Simulation summary

When a (021)-oriented surface of MgZrZn3 (Cmcm, #63) (top layer Zn (out of ZrZn), then Zr (out of ZrZn) and Zn) is calculated with DFT-r2SCAN, the tensile surface stress averaged over directions is 1.3 N/m.
When CuCd2Cl6 (C2/m) is calculated with DFT-HSE06, the calculated layer band gap is 2.37 eV.
When Mg on Ga's site in CuMg2GaSe4 (I-42m) is calculated with r²SCAN with HSE06 band edges (remark: further charges may be stable), the zero phonon line (electron capture at charge 0) is 1.70 eV, the relaxation energy (electron capture at charge 0) is 0.10 eV, the emission peak if radiative (electron capture at charge 0) is 1.60 eV and the emission width at 300 K (electron capture at charge 0) is 0.17 eV.
We ran DFT-r2SCAN on HfTi3Se (Pnma, #62) and found that its formation energy is -0.53 eV per atom.
When a H_i center in CaSc2S4 (Pnma, #62) is calculated with DD-RSH-CAM, the transition level above valence band (+1/-1) is 2.11 eV and the transition level below conduction band (+1/-1) is 0.56 eV.
We ran r²SCAN+rVV10 with HSE06 band edges on an O_i center in CsAgO (I4/mmm, #139) (remark: further charges may be stable) and found that its unpaired electrons (charge 0) is 0.00, its unpaired electrons (charge -1) is 1 and its unpaired electrons (charge -2) is 0.00.
When a (001)-oriented surface of BaBi2F8 (C2/m, #12) (top layer F, then 2 F, from the bulk band edges) is calculated with DFT-r2SCAN, the electron affinity is 2.32 eV.
We ran DFT-HSE06 on a N_S center in Sr2Zn2O2SeS (P3m1, #156) (remark: further charges may be stable) and found that its transition level above valence band (0/-1) is 0.79 eV and its transition level below conduction band (0/-1) is 2.31 eV.
We ran DFT-HSE06 on the (011) surface of MnWO4 (P2/c) (ending in O over Mn, from the bulk band edges) and found that its ionization energy is 6.03 eV.
In experiments on undoped Cu2ZnGe0.5Sn0.5S4 (alloy, I-4), the band gap is 1.94 eV (UV-vis diffuse reflectance). We ran DFT-HSE06 on a random solid solution of Cu2ZnGe0.5Sn0.5S4 (I-42m, #121) and found that its calculated band gap is 1.38 eV.
When an Al_Sn center in Mg2SnGeP4 (I-4, #82) (optimal growth conditions for forming the defect) is calculated with r²SCAN with HSE06 band edges (remark: further charges may be stable), the formation energy with Fermi level at valence band top (charge +1) is 1.61 eV, the formation energy with Fermi level at valence band top (charge 0) is 1.40 eV and the formation energy with Fermi level at valence band top (charge -1) is 1.56 eV.
We ran r²SCAN+rVV10 on a (001)-oriented surface of C4H14F2N2O10P2U2 (P-1, #2) (top layer H (out of NHF), then NF (out of NHF) and H) and found that its surface energy is 0.51 J/m².
When a random solid solution of FexMn1−xB4 (x = 0.25) (Pnnm, #58) is calculated with DFT-r2SCAN, the volume is 7.2 Å³ per atom.
When GdMo2Al4 (I4/mmm, #139) is calculated with DFT-r2SCAN, the nearest neighbours (Al–Al) is 2.62 Å, the nearest neighbours (Mo–Mo) is 2.67 Å and the nearest neighbours (Gd–Al) is 2.91 Å.
When the (10-11) surface of La2CoFeO6 (R-3) (ending in half a plane of LaO over O and Co and, on the other side, ending in half a plane of LaO over O and Fe) is calculated with r²SCAN+U, the mean surface energy is 1.57 J/m², the filled surface states above valence top is 0.24 eV, the empty surface states below conduction bottom is 0.20 eV and the mean tensile surface stress averaged over directions is 0.0 N/m.
We ran r²SCAN+rVV10 with HSE06 band edges on Ga on Ge's site in Ge2SeS (Pmc21) (site 2b at 0.5 0.36 0.25) and found that its transition level above valence band (+1/0) is 0.40 eV, its transition level below conduction band (+1/0) is 1.15 eV, its transition level above valence band (0/-1) is 0.53 eV and its transition level below conduction band (0/-1) is 1.02 eV.